compound  space group  case  method  remark  result  experiment
zinc diarsenide  Pa-3  -  PBEsol  -  volume 19.0 Å³/atom  ZnAs2 (P21/c): volume 23.29 Å³/atom (diffraction)
C34H22S4  C2/m  at 1.5 GPa  r2SCAN+D3(BJ)  -  volume 9.8 Å³/atom  C34H22S4 (C2/m) at ambient pressure: volume 11.16 Å³/atom (150 K, diffraction)
Cu2ZnCdGa2S6  P1  +2.4% biaxial strain in the (001) plane  PBEsol  -  mean in-plane stress, positive in tension 3.507 GPa; hole mass (harmonic mean over directions) 0.300 m_e  -
RbMnP  P4/nmm  -  LDA  doubtful: this method may have relaxed the cell to another structure than the given one  volume 25.2 Å³/atom  -
Sb4 Sc5 Se1  I4/m  -  PET-OMat-S (machine-learned potential)  without LO-TO splitting  top optical phonon 220 cm-1  -
Al2 C2 Mo1 V3  P3m1  -  PET-OMat-S (machine-learned potential)  -  volume 12.4 Å³/atom  -
Co1 Mn2 Zn1  F-43m  -  MACE-MPA-0 (machine-learned potential)  not the ground state  bulk modulus 134 GPa  -
indium pyrosilicate  P21/m  -  PBEsol  -  mean electron mass 0.32 m_e  -
Al1 In1 O3  R3c  -2% biaxial strain in the (10-10) plane  G0W0+BSE  -  refractive index at 589 nm with excitons 1.942  -
I2 O1 Se1  P21/m  on the lattice of SOI2  GW (G₀W₀@HSE06)  -  computed band gap 2.18 eV  -
Ti2MoNi  P4/mmm  on the lattice of Ti2MoPd  PBEsol  -  bulk modulus 131 GPa  -
Hf3TiBi2As2  P-3m1  P-3m1 order with 0% unlike pairs  r2SCAN  -  density of states within about 0.4 eV of the Fermi level 0.348 states/eV per atom; energy relative to the P3m1 order 3.530 meV/atom  -
B2 Ca1 Ge1 O6  R-3  -  HSE06  -  computed smallest direct gap 6.997 eV  -
Ni4 W3  I4/mmm  -  PET-OMat-S (machine-learned potential)  without LO-TO splitting  top optical phonon 253 cm-1  -
Mg2 O4 Sn1 Zn1  P2/m  at 4 GPa  HSE06  doubtful  hole mass (harmonic mean over directions) 0.928 m_e  -
O4 Pb2 Ti1  I4/mmm  -  MACE-MPA-0 (machine-learned potential)  -  energy of formation -2.05 eV/atom  -
Cu1 Ni4 Pt5  P4/mmm  -  LDA  doubtful  energy of formation -0.08 eV/atom  -
C4H16Cl6N2Pt  Immm  -2.4% uniaxial strain along [100]  HSE06+D3(BJ)  -  computed smallest direct gap 3.517 eV  -
Hf1 Pd1 Si1  Pnma  -  PBEsol  -  computed band gap 0.00 eV  -
Al3 Cu2  P-3m1  +0.8% biaxial strain in the (10-10) plane  PET-OMat-S (machine-learned potential)  -  volume 15.0 Å³/atom  -
Mn1 Se5 Ta1  P21/m  spins alternating (010) planes  HSE06  -  largest spin moment on one atom 3.991 μB  -
Co1 Ga5 Y1  P4/mmm  +2.25% biaxial strain in the (001) plane  r2SCAN+rVV10  -  density of states within about 0.2 eV of the Fermi level 0.266 states/eV per atom  -
elemental fluorine  Cmce  at 2 GPa  LDA  -  computed band gap 2.94 eV  -
Pb4 S7 Sn3  Imm2  -3% uniaxial strain along [100]  PBEsol  -  energy relative to the unstrained cell 4.400 meV/atom; uniaxial stress, positive in tension -1.810 GPa  -
Fe1 Ga1 O8 Ta2  Cm  -  r2SCAN  -  net moment 0.42 μB/atom  -
Y3Sc3Al2N8  R3m  +0.75% uniaxial strain along [1-100]  PET-OMAD-S (machine-learned potential)  -  energy relative to the unstrained cell 0.576 meV/atom; uniaxial stress, positive in tension 2.106 GPa  -
In2 Sb1 Te3  P-3m1  -  SevenNet-0 (machine-learned potential)  doubtful: it includes the strain energy of another functional's geometry  energy of formation -0.25 eV/atom  -
B2 Ca1 Se4  Cccm  -  PBEsol  -  energy of formation -0.66 eV/atom  -
Ge3Si3C2  Pmm2  -1.2% uniaxial strain along [001]  PBEsol  -  volume 15.7 Å³/atom  -
Ag1 In2 Mn1 Te4  I-42m  -  r2SCAN  -  energy of formation -0.37 eV/atom  -
PbSiO4  F-43m  -  PBEsol  -  energy of formation -1.51 eV/atom  -
C8 Si7 V1  P3m1  -  PET-OMat-S (machine-learned potential)  -  elastic constant C44 104.4 GPa; Poisson's ratio (Hill average) 0.218; longitudinal speed of sound in a polycrystal 10.87 km/s; transverse speed of sound in a polycrystal 6.526 km/s; elastic Debye temperature 977.5 K  -